Computed values

formula & space group & system & theory & remark & result & measured \\
\hline
Ti$_5$Nb$_3$N$_8$ & P-1 & - & PBEsol+DMFT & - & largest lasting moment of a d shell in the paramagnet 0.116 μB; largest instantaneous moment of a d shell 1.592 μB & - \\
Co3Si4 & C2/m & - & RPA@r2SCAN & - & formation energy -0.17 eV/atom & - \\
Co$_7$Pd$_2$Ni$_5$ & P3m1 & - & HSE12s & doubtful: the run may have ended in a false, metastable or unconverged electronic or spin state & density of states within about 0.4 eV of the Fermi level 0.296 states/eV per atom; spin polarisation near the Fermi level -28.66 %; largest spin moment on one atom 2.350 μB & - \\
Ti$_2$VC$_3$ & I4/mmm & (100) slab, 7.5-Å-thick slab & HSE & - & work function 4.03 eV & - \\
Ag$_5$InF$_8$ & I-4 & neutral point defect $\mathrm{v_{Ag}}$ (4-fold site), calculated in a cell of 28 atoms & r2SCAN+SOC & doubtful & calculated widest gap near the Fermi level 0.994 eV; calculated gap between filled and empty levels 0.000 eV & - \\
Co$_2$VGe$_2$ & I4/mmm & - & r²SCAN & - & magnetic moment 0.60 μB/atom & - \\
Sr$_2$Pd$_3$P$_3$ & Immm & - & r²SCAN & - & lattice constant a 4.200 Å; lattice constant b 4.246 Å; lattice constant c 34.34 Å & a = 4.199, b = 4.212, c = 34.227 Å (diffraction, on the paper's own axes) \\
Zr4Mo4SiGe3 & Pm & - & GGA-PBEsol & - & formation energy -0.69 eV/atom & - \\
BaSr$_2$Ca$_3$ & P4/mmm & (110) slab, 13.0-Å-thick slab & v2-sregTM & doubtful & density of states within about 0.2 eV of the Fermi level 1.463 states/eV per atom & - \\
Cd3Zn3SeTe5 & P1 & In substituting for Cd (site 2 of 3), 1 in 6 & PET-OMAD-S (machine-learned potential) & - & substitution energy 0.42 eV & - \\
Hf$_4$ZrC$_2$N$_3$ & I4mm & - & HISS & - & density of states within about 0.2 eV of the Fermi level 0.194 states/eV per atom & - \\
Sr$_2$Cu & C2/m & (010) slab, 4.3-Å-thick slab & GGA-PBEsol & doubtful & density of states within about 0.2 eV of the Fermi level 0.771 states/eV per atom & - \\
Rh$_2$NiGa$_3$ & P4/mmm & point defect $\mathrm{Sn_{Ga}}$ (14-fold site), substitution level 1/12 & r2SCAN+rVV10 & - & density of states within about 0.4 eV of the Fermi level 0.424 states/eV per atom & - \\
NbSn$_2$ & I4/mcm & - & SCAN+rVV10 & - & density of states within about 0.2 eV of the Fermi level 0.571 states/eV per atom & - \\
Nb$_8$Ge & Fmmm & neutral point defect $\mathrm{Ge_{Nb}}$ (next to 2 Ge and 12 Nb), calculated in a cell of 36 atoms & GGA-PBEsol & - & density of states within about 0.4 eV of the Fermi level 0.949 states/eV per atom & - \\
Mg4NiO5 & C2/m & (100) surface, 17.1 Å film & HISS & - & magnetic moment 0.20 μB/atom & - \\
Ti2GaN & P63/mmc & Pb substituting for Ti, 1 in 16 & LDA & doubtful: it includes the strain energy of another functional's geometry & substitution energy 5.46 eV & - \\
Fe$_6$CoPt$_2$Ni & P4mm & (110) slab, 5.8-Å-thick slab & HSEsol & - & work function 4.75 eV & - \\
TaS$_5$ & P2$_1$/m & - & HSE06+D3(BJ) & - & calculated band gap 0.00 eV & - \\
akimotoite (magnesium metasilicate) & R-3 & - & optB86b-vdW & - & calculated widest gap near the Fermi level 6.322 eV; calculated gap between filled and empty levels 6.322 eV & MgSiO3 (enstatite, Pbca): band gap = 8.8 eV (300 K, normal-incidence specular reflectance) \\
In3PAs2 & Imm2 & - & GGA-PBEsol & - & bulk modulus 59 GPa & - \\
La$_2$ScTiO$_6$ & P2$_1$/c & (010) slab, 5.7-Å-thick slab & HSE & - & calculated band gap 1.65 eV & - \\
antiferrodistortive STO & - & - & GGA-PBEsol & - & shear modulus (Hill average) 78.56 GPa; Young's modulus (Hill average) 206.0 GPa; elastic constant C11 318.8 GPa; elastic constant C12 92.34 GPa; elastic constant C13 119.2 GPa; elastic constant C33 341.1 GPa & SrTiO3 (Pm-3m): Young's modulus = 285 GPa; SrTiO3 (perovskite, Pm-3m): shear modulus = 117 GPa (isotropic aggregate) \\
Ca2Bi2Se5 & P-3m1 & Mg substituting for Bi, 1 in 8 & N12-SX & doubtful & net spin moment of the cell 0.500 μB; largest spin moment on one atom 0.062 μB & - \\